Computed values

PBE+D3(BJ) gives wurtzite HgSe (P63mc) (on the lattice of CdSe) (remark: doubtful) a stiffness matrix element C44 of 8.45 GPa, a VRH Poisson's ratio of 0.424, a v_L (polycrystal) of 2.924 km/s, a speed of sound (shear waves, polycrystal) of 1.062 km/s and an elastic-constant Debye temperature T_D of 117.1 K. In experiments on unstrained HgSe (F-43m), the Poisson's ratio is 0.361 (isotropic average of measured elastic constants). In experiments on unstrained HgSe (zincblende, F-43m), the Debye temperature is 151 K (from elastic constants, low-temperature limit).
r2SCAN+rVV10 gives hexagonal ordered W0.5Mo0.5STe (P-6m2, no. 187) a stiffness matrix element C44 of 17.14 GPa.
PET-OMAD-S (machine-learned potential) gives tetragonal Cs2AuPCl6 (P4/mmm, no. 123) a stiffness matrix element C44 of 9.49 GPa, a VRH Poisson's ratio of 0.295, a v_L (polycrystal) of 3.310 km/s, a speed of sound (shear waves, polycrystal) of 1.784 km/s and an elastic-constant Debye temperature T_D of 198.8 K.
SevenNet-l3i5 (machine-learned potential) predicts that CdS (P63mc) (on the lattice of CdSe) has a stiffness matrix element C44 of 16.44 GPa, a VRH Poisson's ratio of 0.236, a v_L (polycrystal) of 3.598 km/s, a speed of sound (shear waves, polycrystal) of 2.115 km/s and an elastic-constant Debye temperature T_D of 224.7 K. In experiments on unstrained CdS (P63mc), the Poisson's ratio is 0.38, the longitudinal speed of sound is 4.25 km/s (single crystal, low temperature, resonant Brillouin scattering) and the Debye temperature is 219 K. In experiments on unstrained CdS (hexagonal, point group 6mm, P63mc), the transverse speed of sound is 1800 m/s (single crystal, shear mode). In experiments on unstrained CdS (wurtzite, P63mc), the C44 is 15.04 GPa.
PET-OMat-S (machine-learned potential) predicts that hexagonal HfW5N6 (P-6m2, no. 187) has a stiffness matrix element C44 of 160.7 GPa, a VRH Poisson's ratio of 0.328, a v_L (polycrystal) of 5.835 km/s, a speed of sound (shear waves, polycrystal) of 2.951 km/s and an elastic-constant Debye temperature T_D of 450.2 K.
PET-MAD-S 1.6 (machine-learned potential) gives rhombohedral ordered Mg0.5Zn0.5Te (R3m, no. 160) a stiffness matrix element C44 of 14.27 GPa, a VRH Poisson's ratio of 0.310, a v_L (polycrystal) of 3.695 km/s, a speed of sound (shear waves, polycrystal) of 1.941 km/s and an elastic-constant Debye temperature T_D of 205.6 K.
DFT-PBEsol predicts that rutile SnO2 (P42/mnm) has a stiffness matrix element C44 of 89.11 GPa. Experiment gives it a C44 of 103.7 GPa (single crystal).
PBE+D4 predicts that t-Te has a stiffness matrix element C44 of 49.11 GPa, a VRH Poisson's ratio of 0.237, a v_L (polycrystal) of 3.311 km/s, a speed of sound (shear waves, polycrystal) of 1.944 km/s and an elastic-constant Debye temperature T_D of 200.8 K. As measured, it has a C44 of 30.94 GPa (trigonal, single crystal, 298 K), a Poisson's ratio of 0.33 (hexagonal), a longitudinal speed of sound of 2610 m/s, or 2.61 km/s, a transverse speed of sound of 1.41 km/s (polycrystal, 98% dense, ultrasonic pulse-echo) and a Debye temperature of 153 K (low temperature limit).